Formula	Space group	Case	Theory	Remark	Result	observed
PoGa2S4	I4/m	-	DFT (r2SCAN)	-	formation energy -0.63 eV per atom	-
AgAu	Pmma	-	hybrid DFT (HSE06)	-	density of states within about 0.4 eV of the Fermi energy 0.241 states/eV per atom	-
AgMo₃	P2/m	-	DFT-PBEsol	-	polycrystalline shear wave velocity 2.362 km/s; elastic Debye temperature θD 317.1 K	-
ScNiGe	P63mc	-	DFT (r2SCAN)	-	V/N 15.5 Å3/atom	-
Be2CdZnSe2S2	C2	-	DFT (r2SCAN)	-	hole conductivity effective mass (directional harmonic mean) 0.413 m0	-
Ga₃Cu₂	P-3m1	+0.75% uniaxial strain along [0001]	DFT (r2SCAN)	-	lowest zone-center optical phonon frequency (negative if imaginary) 86.21 cm^-1	-
Zn₃MgS₃Se	Amm2	-1% biaxial strain in the (001) plane	PET-OMAD-S (machine-learned potential)	-	V/N 20.7 Å3/atom	-
TiZr₅N₆	P-3m1	-	r2SCAN+rVV10	-	formation energy -2.00 eV per atom	-
AgGaTe2	I-42d	-	evGW@r2SCAN	-	calculated band-gap energy 1.31 eV	band gap = 1.32 eV
SrSi	Pnma	-	r2SCAN+rVV10	-	formation energy -0.56 eV per atom	SrSi (Cmcm): formation enthalpy = -103.4 kJ/mol (powder, 298 K, Knudsen effusion mass spectrometry and weight loss)
GaAlZn₂Ag₂Se₆	P1	-	DFT (r2SCAN)	-	me* 0.13 m0	-
Ga₂InAs₂Sb	Cm	-	DFT (r2SCAN)	-	V/N 26.8 Å3/atom	-
Sn₂TiO₆	P-31m	on the lattice of ZrSn2O6	LDA+U	-	lowest zone-center optical phonon frequency (negative if imaginary) 77.54 cm^-1	-
Ge₄S₅O₃	P1	-	DFT (LDA)	doubtful	hole conductivity effective mass (directional harmonic mean) 0.876 m0	-
NiP2	Pnnm	on the lattice of NiAs2	DFT (r2SCAN)	-	average distance from each atom to its closest neighbor 2.297 Å; mean P-site bond distance (CN = 4) 2.362 Å	-
PoTeSe₄	P2/m	-	PBEsol+D3(BJ)+SOC	doubtful: it includes the strain energy of another functional's geometry	formation energy 0.00 eV per atom	-
BeMg₃SeTe₃	Pmm2	-	mBJ	doubtful	hole conductivity effective mass (directional harmonic mean) 0.612 m0	-
LiSrAs	P-6m2	-	r2SCAN+SOC	-	formation energy -1.13 eV per atom	-
ZrBaSb₂O₈	P-3m1	on the lattice of BaZrP2O8	SevenNet-l3i5 (machine-learned potential)	-	lowest zone-center optical phonon frequency (negative if imaginary) -212.6 cm^-1	-
L12 Rh₃Ti	-	-3% uniaxial strain along [111]	hybrid DFT (HSE06)	-	density of states within about 0.2 eV of the Fermi energy 0.587 states/eV per atom; mean carrier speed at the Fermi energy 5.680 10⁵ m/s; strain-induced change in total energy 18.73 meV per atom; stress along the uniaxial loading direction (positive for tension) -14.83 GPa	-
AuCd-type PtMo	-	-	WC	-	density of states within about 0.2 eV of the Fermi energy 0.755 states/eV per atom; mean carrier speed at the Fermi energy 3.637 10⁵ m/s	-
B₄P₂AsSb	Amm2	-	DFT (r2SCAN)	-	lowest zone-center optical phonon frequency (negative if imaginary) 120.3 cm^-1; orientation-averaged phonon thermal conductivity at 300 K 187.3 W/m·K; average lattice thermal conductivity of the isotopically pure crystal at 300 K 219.0 W/m·K	-
CdBeGeTe₄	I-4	-	DFT-PBEsol	-	lowest zone-center optical phonon frequency (negative if imaginary) 50.78 cm^-1	-
Al₂Si₂O₇	C2/m	-	DFT-PBEsol	-	hole conductivity effective mass (directional harmonic mean) 1.970 m0; isotropic shear modulus μ (Hill approximation) 79.70 GPa; aggregate Young's modulus Y (VRH) 211.0 GPa; maximum zone-centre phonon frequency ω_max of the modelled cell 1216 cm^-1; polycrystalline Poisson's ratio ν (Hill average) 0.324; polycrystalline longitudinal sound velocity 9.449 km/s	-